We ran PBEsol on GaB2P2Sb (P3m1, trigonal) and found that its ΔEf is 0.04 eV per atom.
We ran r2SCAN on Cu3TiZr2 (P4/mmm, tetragonal) and found that its ΔEf is -0.11 eV per atom.
We ran PBEsol on Hf4CuNi3Ge8 (I-42m) and found that its ΔEf is -0.55 eV per atom.
We ran MS-PBEl on AlPTe2Se2 (P1) and found that its ΔEf is -0.23 eV per atom.
We ran rev-vdW-DF2 on BaSi2 (P6/mmm, hexagonal) and found that its ΔEf is -0.37 eV per atom. Experiment gives BaSi2 (Pnma) a formation enthalpy of -140 kJ/mol, or -0.484 eV/atom (powder, Knudsen effusion vapour pressures).
When InAuAgBa2 (Pmmm, orthorhombic) is calculated with PET-MAD-S 1.6 (machine-learned potential), the ΔEf is -0.57 eV per atom.
We ran PBEsol on RuNi5 (Cmmm) and found that its ΔEf is 0.08 eV per atom.
When Bi2Zr3YLa4Sb2 (C2, monoclinic) is calculated with HSE06 (remark: doubtful: it includes the strain energy of another functional's geometry), the ΔEf is -0.84 eV per atom.
We ran HSE06 on PdLi2Sr (Cmcm, orthorhombic) and found that its ΔEf is -0.38 eV per atom.
When Pb3Sn3S2Te4 (P4mm) is calculated with PET-OMat-S (machine-learned potential), the ΔEf is -0.36 eV per atom.
When Zn2RbI5 (C2, monoclinic) is calculated with PET-MAD-S 1.6 (machine-learned potential), the ΔEf is -1.11 eV per atom.
We ran r2SCAN on CaB2Se4 (Cccm, orthorhombic) and found that its ΔEf is -0.77 eV per atom.
We ran r²SCAN-L on Hg5ZnSTe5 (P3m1) (remark: doubtful: it includes the strain energy of another functional's geometry) and found that its ΔEf is -0.16 eV per atom.
When Cr2Ca6O (Fm-3m, cubic) is calculated with HSE06 (remark: not the ground state), the ΔEf is -0.47 eV per atom.
When Al3RhPt2 (P4/mmm, tetragonal) is calculated with r²SCAN+rVV10 (remark: doubtful: it includes the strain energy of another functional's geometry), the ΔEf is -1.03 eV per atom.
When Pt2Cu7 (Immm) is calculated with optB86b-vdW (remark: doubtful: it includes the strain energy of another functional's geometry), the ΔEf is -0.03 eV per atom.
We ran r2SCAN on TiPt7 (Fm-3m) and found that its ΔEf is -0.44 eV per atom.
When YSb2O4Cl (P4/mmm, tetragonal) is calculated with PBEsol, the ΔEf is -2.15 eV per atom.
When Al4GaP5 (I-4m2, tetragonal) is calculated with SCAN, the ΔEf is -0.69 eV per atom.
We ran PET-OMat-S (machine-learned potential) on InHg2AgSe2S2 (Cm, monoclinic) and found that its ΔEf is -0.30 eV per atom.
We ran RPA@r²SCAN on NbGeW2Si2 (Amm2, orthorhombic) and found that its ΔEf is 0.15 eV per atom.
When TlCu7 (Fm-3m, cubic) is calculated with PET-OMAD-S (machine-learned potential), the ΔEf is 0.15 eV per atom.
We ran WC on AlY4LaO9 (Cm, monoclinic) (remark: doubtful: it includes the strain energy of another functional's geometry) and found that its ΔEf is -3.66 eV per atom.
We ran r2SCAN on Ni4MoHf5 (P4/mmm, tetragonal) and found that its ΔEf is -0.32 eV per atom.